DFT (PBE) gives the cadmium tin magnesium oxide Cd2SnMgO4 (Pmm2, no. 25) (-0.8% biaxial strain parallel to (001)) a lattice constant a of 3.549 Å, a lattice constant b of 7.409 Å, a lattice constant c of 4.974 Å, a density of 5.482 g/cm³, a mean distance to the nearest neighbour of 2.086 Å and a shortest distance from Sn to its first shell of neighbours of 2.183 Å.

WC predicts that the magnesium manganese sulfide MgMn4S6 (R-3, no. 148) (remark: doubtful: it includes the strain energy of another functional's geometry) has a formation energy of -0.70 eV per atom.

SevenNet-l3i5 (machine-learned potential) predicts that the potassium lanthanum titanium oxide KLaTi2O6 (P4/mmm, no. 123) has a volume of 12.2 Å³ per atom.

r2SCAN meta-GGA predicts that InGaAl2AsSb3 (Pm) (-1% uniaxial strain along [010]) has an energy relative to the unstrained cell of 0.789 meV/atom and a uniaxial stress, positive in tension of -0.865 GPa.

optB88-vdW gives ordered Si1.5Ge0.5C (Imm2, no. 44) a formation energy of 0.12 eV per atom.

SCAN predicts that the ruthenium cobalt palladium silicide Ru2Co2PdSi10 (R3m, no. 160) (remark: doubtful: it includes the strain energy of another functional's geometry) has a formation energy of -0.33 eV per atom.

r2SCAN meta-GGA predicts that the Hf-W compound HfW (P4/mmm, no. 123) has a lattice constant a of 2.817 Å, a lattice constant c of 4.669 Å, a density of 16.24 g/cm³, a mean distance to the nearest neighbour of 2.817 Å and a shortest distance from W to another atom of 2.817 Å.

r²SCAN+rVV10 predicts that Sr2N (R-3m) (on the lattice of Ba2N) has a density of states within about 0.2 eV of the Fermi level of 0.282 states/eV per atom and a mean Fermi velocity of 5.398 10⁵ m/s.

DFT (PBE) gives HgCl2 (mercury dichloride) (I-42d, no. 122) a calculated band gap of 2.14 eV. When HgCl2 (Pnma) is measured, the optical gap is 4.45 eV (300 K, optical absorption edge).

DFT (PBEsol) predicts that the Mn-Co-Ni compound MnCoNi6 (P4/mmm, no. 123) (+1% [001] uniaxial strain) has a density of states within about 0.2 eV of the Fermi level of 1.174 states/eV per atom, a spin polarisation near the Fermi level of -61.25 %, a largest spin moment on one atom of 3.224 μB, an energy relative to the unstrained cell of 0.647 meV/atom and a uniaxial stress, positive in tension of 1.832 GPa.

rSCAN gives 4H-germanium a calculated smallest direct gap of 0.236 eV.

PBEsol0 predicts that ordered NaCl0.8Br0.2 (R-3m, no. 166) (-1.5% biaxial strain parallel to (0001)) has a calculated band gap of 6.10 eV.

DFT (PBEsol) gives ordered Ga0.25Al0.75N (Cm, no. 8) a formation energy of -1.29 eV per atom.

DFT (PBE) gives an isolated sheet of ScSb3Se2Te4 (+4.8% in-plane uniaxial strain perpendicular to the shortest lattice vector) an energy relative to the unstrained cell of 8.379 meV/atom and a uniaxial stress, positive in tension of 1.674 N/m.

PET-OMAD-S (machine-learned potential) predicts that a sheet of FeSe (+1% biaxial strain in its plane) (remark: without LO-TO splitting) has a highest zone-center phonon of 331 cm⁻¹.

DFT (PBEsol) predicts that cubic perovskite TlGeI3 has a volume of 37.6 Å³ per atom.

HSEsol predicts that an isolated sheet of Sn2Ge2SSe3 (remark: doubtful) has an electron affinity of 3.17 eV.

r2SCAN meta-GGA predicts that the Co-Fe compound CoFe (Cmmm, no. 65) (remark: doubtful: it includes the strain energy of another functional's geometry) has a formation energy of -0.12 eV per atom.

HSE06@PBE predicts that an isolated sheet of MgI2 (magnesium diiodide) (+1.6% in-plane uniaxial strain perpendicular to the shortest lattice vector) has an ionization energy of 6.95 eV.

DFT-LDA predicts that the cadmium tin oxide CdSn5O6 (Cm, no. 8) (+0.75% [100] uniaxial strain) has a volume of 16.7 Å³ per atom.

Vashishta (force field) gives α-cristobalite silicon dioxide (P41212, no. 92) (+2% [110] uniaxial strain) a volume of 13.7 Å³ per atom. In experiments on unstrained SiO2 (P41212), the volume is 14.11 Å³/atom (10 K, diffraction).

DFT (PBE) gives Li5CdAg6Sn4 (Fmm2) (-3% uniaxial strain along [001], other dimensions held) a calculated band gap of 0.00 eV.

DFT (PBE) predicts that ScN (scandium mononitride) (P-6m2, no. 187) has an energy relative to the P63/mmc structure of 413.9 meV/atom.

HSE06@PBE gives CuPt-ordered GaP0.5As0.5 (+3% [0001] uniaxial strain) a calculated band gap of 1.18 eV. Experiment gives unstrained GaP0.5As0.5 (alloy, F-43m) a band gap of 2.0 eV (300 K).